DFT-HSE06 run on RbIn₄I₅ in I4/m, No. 87, under biaxial strain of +0.75% in the (001) plane finished: lattice constant a = 11.34 Å, unit-cell edge length c = 7.112 Å, theoretical density = 4.279 g/cc, mean nearest-neighbour distance = 3.498 Å, shortest Rb nearest-neighbour distance = 3.556 Å, largest Rb–ligand distance in the first coordination shell = 3.701 Å
DFT-r2SCAN run on Ba₄TeSe₃ in R3̄m, No. 166 finished: lattice constant a = 4.769 Å, unit-cell edge length c = 46.83 Å, theoretical density = 4.935 g/cc, mean nearest-neighbour distance = 3.358 Å
r²SCAN+D3(BJ) run on HfZrSe₂Te₂ in P3̄m1, No. 164 finished: lattice constant a = 3.845 Å, unit-cell edge length c = 13.08 Å, theoretical density = 6.773 g/cc, mean nearest-neighbour distance = 2.785 Å, shortest Hf nearest-neighbour distance = 2.689 Å, largest Hf–ligand distance in the first coordination shell = 2.689 Å
DFT-r2SCAN run on TaRu2In in Fm-3m finished: lattice constant a = 6.329 Å, theoretical density = 13.04 g/cc, mean nearest-neighbour distance = 2.741 Å
DFT-PBEsol run on NaDyS₂ in R3̄m, No. 166 finished: lattice constant a = 3.931 Å, unit-cell edge length c = 19.72 Å, theoretical density = 4.711 g/cc, mean nearest-neighbour distance = 2.760 Å [expt.: a = 3.979, c = 19.898 Å (powder, diffraction)]
DFT-r2SCAN run on Zn2SnSe4 in I-4 finished: lattice constant a = 5.625 Å, unit-cell edge length c = 11.35 Å, theoretical density = 5.230 g/cc, mean nearest-neighbour distance = 2.478 Å, shortest Sn nearest-neighbour distance = 2.554 Å, largest Sn–ligand distance in the first coordination shell = 2.554 Å
DFT-r2SCAN run on SnGe in P3m1, No. 156 finished: lattice constant a = 4.320 Å, unit-cell edge length c = 14.25 Å, theoretical density = 5.517 g/cc, mean nearest-neighbour distance = 2.608 Å, shortest Ge nearest-neighbour distance = 2.478 Å, largest Ge–ligand distance in the first coordination shell = 2.664 Å
DFT-r2SCAN run on ZrTi₂O₆ in Cm, No. 8 finished: lattice constant a = 9.819 Å, unit-cell parameter b = 3.653 Å, unit-cell edge length c = 6.625 Å, theoretical density = 4.516 g/cc, mean nearest-neighbour distance = 1.882 Å, lattice angle β of the conventional cell = 118.9 ° [expt.: ZrTi2O6 (srilankite, Pbcn): density 4.77 g/cm³]
DFT-r2SCAN run on Mg₂BiS in R3̄m, No. 166 finished: lattice constant a = 3.796 Å, unit-cell edge length c = 21.35 Å, theoretical density = 5.415 g/cc, mean nearest-neighbour distance = 2.736 Å
DFT-r2SCAN run on In₃SbTe₂ in Immm, No. 71, at 0.5 GPa finished: lattice constant a = 4.358 Å, unit-cell parameter b = 6.125 Å, unit-cell edge length c = 13.08 Å, theoretical density = 6.864 g/cc, mean nearest-neighbour distance = 3.037 Å
DFT-r2SCAN run on SrHfO3 in Cmcm, +1.5% biaxial strain in the (010) plane finished: lattice constant a = 8.252 Å, unit-cell parameter b = 8.139 Å, unit-cell edge length c = 8.306 Å, theoretical density = 7.479 g/cc, mean nearest-neighbour distance = 2.191 Å, shortest Hf nearest-neighbour distance = 2.066 Å [expt.: unstrained SrHfO3 (perovskite): density 7.74 g/cm³ (from unit-cell volume)]
DFT-r2SCAN run on MgZn8 in I4/mmm finished: lattice constant a = 8.300 Å, unit-cell edge length c = 3.891 Å, theoretical density = 6.782 g/cc, mean nearest-neighbour distance = 2.684 Å